First-principles data

ordered Al0.25In0.75 (space group I4/mmm, tetragonal)
functional: DFT-LDA
remark: doubtful: the cell and its end members may not have kept one structure
ΔE_mix vs. I4/mmm In and I4/mmm Al: 104.9 meV/atom

rocksalt SrS
functional: DFT (PBE)
formation enthalpy: -2.17 eV per atom
experimental value: formation enthalpy -452.3 kJ/mol (298 K)

CdAs2O6 (space group P-31m, trigonal)
functional: DFT (PBEsol)
a-axis lattice constant: 4.880 Å
lattice constant c: 4.889 Å
density ρ: 5.899 g cm⁻³
mean distance to the closest neighbouring atom: 1.902 Å
min. As–1NN distance: 1.851 Å
distance from As to its farthest first-shell neighbor: 1.851 Å
experimental value: a = 4.827, c = 4.866 Å (293 K, diffraction)

MoSi2-type Hf2Cu
functional: DFT (PBEsol)
volume: 18.1 Å3/atom
experimental value: volume 18.64 Å³/atom (diffraction)

CrB-type NbB
functional: DFT (PBEsol)
a-axis lattice constant: 3.278 Å
b-axis lattice constant: 8.689 Å
lattice constant c: 3.152 Å
density ρ: 7.674 g cm⁻³
mean distance to the closest neighbouring atom: 2.136 Å
experimental value: a = 3.298, b = 8.724, c = 3.166 Å (diffraction, on the paper's own axes), density 7.5 g/cm³ (theoretical (X-ray) density)

ZrNbMoC2 (space group R3m, rhombohedral)
functional: DFT (r2SCAN)
volume: 13.3 Å3/atom

InAl2NAs2 (space group I-4m2, tetragonal)
functional: DFT (PBE)
remark: without LO-TO splitting
maximum zone-center phonon frequency (no LO-TO splitting): 424 1/cm

MgGeN2 (space group P3m1, trigonal), -0.8% biaxial strain in the (0001) plane
functional: DFT-LDA
E(ε) − E(0): 1.539 meV/atom
mean in-plane stress σ∥ (positive = tensile): -2.612 GPa

cubic BN
functional: mBJ
directionally averaged hole effective mass (harmonic mean): 0.557 m0

wurtzite ZnS (space group P63mc), at 10 GPa
functional: mBJ
directionally averaged hole effective mass (harmonic mean): 0.630 m0
experimental value: ZnS (P63mc) at ambient pressure: hole mass 0.49 m_e (in the basal plane, top)

TaVSi (space group P3m1)
functional: rev-vdW-DF2
remark: doubtful: it includes the strain energy of another functional's geometry
formation enthalpy: 0.07 eV per atom

otavite (CdCO3) (space group R-3c, rhombohedral)
functional: DFT (PBE)
average electron effective mass: 0.57 m0

Sc3PbC (space group Pm-3m, cubic)
functional: DFT-LDA
volume: 17.7 Å3/atom

SrGaSiH (space group P3m1), -2% biaxial strain in the (0001) plane
functional: DFT (PBEsol)
Voigt–Reuss–Hill shear modulus: 47.25 GPa
Young's modulus E in the Hill approximation: 113.6 GPa
c11: 174.1 GPa
c12: 49.00 GPa
c13: 28.43 GPa
c33: 71.68 GPa

B1 MgSe
functional: PET-MAD-S 1.6 (machine-learned potential)
volume: 20.5 Å3/atom

YScIn2N4 (space group I-4m2, tetragonal)
functional: DFT (r2SCAN)
calculated minimum direct energy gap: 1.696 eV

O3-NaScO2 (space group R-3m)
functional: PET-OMAD-S (machine-learned potential)
volume: 11.6 Å3/atom
experimental value: volume 11.77 Å³/atom (diffraction)

TiNiSb (space group F-43m, cubic)
functional: DFT (PBEsol)
volume: 16.9 Å3/atom
experimental value: volume 16.87 Å³/atom (diffraction)

ordered In0.75Ga0.25As (space group P-4m2, tetragonal)
functional: DFT (PBEsol)
Voigt–Reuss–Hill shear modulus: 28.57 GPa
Young's modulus E in the Hill approximation: 73.68 GPa
c11: 101.0 GPa
c12: 28.00 GPa
c13: 45.68 GPa
c33: 84.38 GPa

cubic BaF2 (space group Fm-3m), at 7.5 GPa
functional: DFT (PBE)
volume: 18.8 Å3/atom
experimental value: BaF2 (Fm-3m) at ambient pressure: volume 19.86 Å³/atom (diffraction)

Ti2CuIn (space group I4/mmm, tetragonal)
functional: DFT (PBEsol)
volume: 16.0 Å3/atom

Ta2WN3 (space group P-62m)
functional: DFT (PBEsol)
density ρ: 14.71 g cm⁻³
mean distance to the closest neighbouring atom: 2.047 Å
a-axis lattice constant: 5.153 Å
lattice constant c: 2.886 Å
average distance from the W site to its 3 nearest neighbors: 1.994 Å

cubic CdS (space group F-43m, cubic)
functional: AM05
Voigt–Reuss–Hill shear modulus: 18.79 GPa
Young's modulus E in the Hill approximation: 50.93 GPa
c11: 72.52 GPa
c12: 51.46 GPa
c44: 27.69 GPa
experimental value: CdS (P63mc): shear modulus 15 GPa, Young's modulus 42 GPa

B2 ZrRu
functional: DFT (PBE)
c44: 63.45 GPa
Hill-averaged Poisson ratio: 0.309
vL (polycrystal): 5.632 km s⁻¹
vt (polycrystal): 2.960 km s⁻¹
Debye characteristic temperature from elastic data: 379.9 K
ħω_p (directional average): 4.972 eV

Zr2NbCN2 (space group P3m1, trigonal)
functional: DFT (PBE)
calculated band gap: 0.00 eV

fcc Pb
functional: r²SCAN+rVV10
density of electronic states g(E) within roughly 0.2 eV on either side of the Fermi level: 0.477 states/eV per atom
average electron speed at the Fermi level: 14.81 10⁵ m/s

MgO (space group Fm-3m), -2.4% biaxial strain in the (111) plane
functional: hybrid DFT (HSE06)
calculated minimum direct energy gap: 6.758 eV
experimental value: unstrained MgO (rock salt, Fm-3m): band gap 7.83 eV

sphalerite-type CdSe
functional: DFT (PBEsol)
volume: 28.1 Å3/atom
experimental value: CdSe (P63mc): volume 28.05 Å³/atom (diffraction)

AuCuIn (space group F-43m), on the lattice of AuAgIn
functional: DFT-LDA
calculated band gap: 0.00 eV

BeAl2Rh3 (space group P-3m1)
functional: PET-OMAD-S (machine-learned potential)
formation enthalpy: -0.95 eV per atom

tetragonal TlInTe2
functional: PET-MAD-S 1.6 (machine-learned potential)
volume: 34.1 Å3/atom
experimental value: volume 32.38 Å³/atom (diffraction)

VZr2N3 (space group I4/mmm, tetragonal)
functional: MACE-MPA-0 (machine-learned potential)
remark: not the ground state; without LO-TO splitting
maximum zone-center phonon frequency (no LO-TO splitting): 573 1/cm